| Compound | Symmetry | Theory | Volume [Å³ per atom] | measured |
|---|---|---|---|---|
| EuTcO3 | No. 140 | r²SCAN | 12.3 | - |
| Yb2Zn3Ge3 | C2/m | r²SCAN | 19.2 | - |
| Ca2BiO2(AsO4) | Cmcm | r²SCAN | 16.4 | Ca2BiO2(AsO4) (Cmc21): volume 14.75 Å³/atom (diffraction) |
| β-cristobalite SiO2 | No. 227 | r²SCAN | 16.9 | volume 15.04 Å³/atom (diffraction) |